Calculated properties

compound  space group  theory  total magnetic moment per atom [μ_B/atom]  lab value
NbAmCu2Ba2O8  P4/mmm, #123  r2SCAN  0.0  -
NiPtZn  C2/m  r2SCAN  0.2  -
YGdS3  Pnma, #62  r2SCAN  0.0  -
ZrPuK2S4  P2/m, #10  r2SCAN  0.0  -
CaY5Mg6  Immm  r2SCAN  0.0  -
rock-salt VN  Fm-3m  r2SCAN  0.0  -
HfTiMnFe  P4mm  r2SCAN  0.7  -
La2RhIr3P4  P-4m2  r2SCAN  0.0  -
TlCrGeS3  P21/m  r2SCAN  0.5  -
MnTa4Si  P4/mcc, #124  r2SCAN  0.0  -
Al4FeSr  Pmma, #51  r2SCAN  0.0  -
CeN  Fm-3m  r2SCAN  0.3  -
FeAl2Cl8  C2/m  r²SCAN+U+rVV10  0.0  -
UPbTlBr6  P-31c, #163  r²SCAN+U  0.3  -
VMn2O6  P42/mnm, #136  r²SCAN+U  0.8  -
Mn3SbTe3  P63/m, #176  r²SCAN+rVV10  0.0  -
U2NaSe6  Immm, #71  r²SCAN+rVV10  0.0  -
nickel  R-3m, #166  r2SCAN  0.7  Ni (Fm-3m): saturation moment per atom 0.605 μB (0 K, absolute saturation)
Np5US6  C2/m, #12  r2SCAN  0.0  -
ZnCo2Nb  P4/mmm, #123  r2SCAN  0.0  -
SnCoMn2  Imm2, #44  r2SCAN  0.0  SnCoMn2 (F-43m): saturation moment per atom 0.745 μB (polycrystal, 5 K, SQUID)
Rh4NiCa2As3  P-4m2, #115  r2SCAN  0.1  -
AlNi12Si3  P4/mmm, #123  r2SCAN  0.1  -
Ag4Mg2Ce  I4/mmm, #139  r2SCAN  0.0  -
Ti2FeIr2CuIn2  P-4m2  r2SCAN  0.0  -
Mn2CaSr3O8  P4mm, #99  r²SCAN+U  0.0  -
Mn8Ca6Sr2O23  Pmm2, #25  r²SCAN+U  0.5  -
VGaZnO4  C2/m, #12  r²SCAN+U  0.0  -
Rh3Co  Pm-3m, #221  r2SCAN  0.9  -
Np3PaK4S8  R-3m, #166  r²SCAN+rVV10  0.9  -
RuCuSr2O6  Cm, #8  r2SCAN  0.0  -
CuAgTl2Cl6  I4/mmm, #139  r²SCAN+U+rVV10  0.0  -